Simulation summary

Pb3SSeTe (P3m1), (11-20) surface, 8.6 Å slab | PBEsol | calculated band gap: 0.95 eV
rock-salt PbTe (Fm-3m) | rev-vdW-DF2 | calculated band gap: 0.66 eV [lab value: band gap 0.19 eV (rock salt, 4 K, earlier experiment)]